| crystal | space group | system | functional | remark | result | expt. |
|---|---|---|---|---|---|---|
| Ga₄BN₄As | #160 | at 2 GPa | r²SCAN+rVV10 | - | mean density of states in a window of roughly ±0.2 eV centred on EF 0.112 states/eV per atom | - |
| KTmSe₂ | #166 | - | DFT-PBEsol | - | theoretical density 5.442 g/cm3; mean NN distance 2.946 Å; lattice constant a 4.140 Å; lattice constant c 22.57 Å; average of the 6 shortest interatomic distances from the K site 3.270 Å | a = 4.135, c = 22.749 Å (295 K, powder XRD) |
| CoPtNi₂Si₅ | #156 | - | hybrid DFT (HSE06) | - | calculated band-gap energy 0.00 eV | - |
| Nb₆Cr₂Sn | #44 | +3% biaxial strain in the (001) plane | PET-MAD-S 1.6 (machine-learned potential) | - | mean atomic volume 17.5 A^3/atom | - |
| vanadium ditelluride | #160 | at 1 GPa | DFT (LDA) | doubtful: differences from other cells or methods may come from unequal k-meshes, smearings or other settings | mean density of states in a window of roughly ±0.2 eV centred on EF 0.833 states/eV per atom; DOS spin polarization near EF -20.44 %; maximum atom-resolved spin moment 0.520 μB | - |
| ZrTiMn₂Cu₈Ga₄ | #139 | - | DFT-PBEsol | - | mean atomic volume 13.3 A^3/atom | - |
| RhBiSe | #198 | at 3 GPa | optB88-vdW | doubtful: the gap is so narrow that the bands may be inverted | electron band mass 0.34 m_0 | - |
| lanthanum fluoride | #176 | - | DFT-PBEsol | - | theoretical density 5.034 g/cm3; mean NN distance 2.404 Å; lattice constant a 6.228 Å; lattice constant c 3.848 Å; average of the 9 shortest interatomic distances from the La site 2.453 Å | LaF3 (hexagonal, P-3c1): density 5.94 g/cm³ |
| V₈Ga₄BC₃ | #160 | +0.8% biaxial strain in the (0001) plane | v2-sregTM | - | mean density of states in a window of roughly ±0.4 eV centred on EF 0.541 states/eV per atom | - |
| PbLiSeF | P4/nmm | - | DFT (LDA) | without LO-TO splitting | highest optical phonon frequency at Γ 424 1/cm | - |
| sodium indate | #166 | -2.4% uniaxial strain along [1-100], other dimensions held | r²SCAN0 | - | calculated band-gap energy 4.81 eV | unstrained NaInO2 (R-3m): band gap 3.9 eV (powder) |
| Sc₄CoCu₂Ga | #166 | - | PET-OMat-S (machine-learned potential) | - | C44 37.46 GPa; Poisson's ratio (Voigt–Reuss–Hill average) 0.316; polycrystalline longitudinal elastic wave velocity vl 5.194 km s⁻¹; transverse wave speed cT in a polycrystalline solid 2.693 km s⁻¹; θD from elastic constants 348.2 K | - |
| YLuP | #129 | - | v2-sregTM | - | mean density of states in a window of roughly ±0.2 eV centred on EF 0.648 states/eV per atom | - |
| Ga₂Al₂PAs₃ | #156 | -1% uniaxial strain along [0001] | GFN1-xTB (tight binding) | - | mean atomic volume 22.5 A^3/atom | - |
| CdSc₂SiO₆ | #146 | on the lattice of CdIn2SiO6 | hybrid DFT (HSE06) | - | calculated Eg^dir 5.185 eV | - |
| Mg₂CoCuO₆ | #146 | on the lattice of Mg2IrCuO6 | DFT (r2SCAN) | doubtful | mean density of states in a window of roughly ±0.2 eV centred on EF 0.392 states/eV per atom; DOS spin polarization near EF -97.17 % | - |
| CoPdS2 | P-6m2 | - | PBEsol+SOC | - | mean density of states in a window of roughly ±0.2 eV centred on EF 0.709 states/eV per atom | - |
| ScPd₆Ge₂ | #189 | on the lattice of ScPd6Sn2 | hybrid DFT (HSE06) | - | mean density of states in a window of roughly ±0.2 eV centred on EF 0.204 states/eV per atom | - |
| HfPdNi₂Si₄ | #6 | - | PET-OMat-S (machine-learned potential) | - | E_f -0.45 eV/atom | - |
| HfZr3Ni2Ge2Si2 | Cm | at 2.5 GPa | DFT (r2SCAN) | - | mean atomic volume 16.0 A^3/atom | - |
| Mn₈Co₁₀NiPd | #139 | at 7.5 GPa | PBEsol+DMFT | - | largest screened d-shell local moment in the paramagnetic phase 2.983 μB; highest instantaneous on-site magnetic moment of the d electrons 3.281 μB | - |
| TiNiAl₆ | #5 | -0.8% uniaxial strain along [100] | MEAM (force field) | - | elastic strain energy 0.301 meV/atom; applied uniaxial stress (σ > 0 for tension) -0.809 GPa | - |
| ScRhGe | P-62m | -0.8% uniaxial strain along [11-20] | vdW-DF2 | - | calculated band-gap energy 0.00 eV | - |
| C₅H₃I₂N | #42 | at 1 GPa | PBEsol+D3(BJ) | - | mean atomic volume 13.8 A^3/atom | C5H3I2N (Fmm2) at ambient pressure: volume 16.30 Å³/atom (148 K, diffraction) |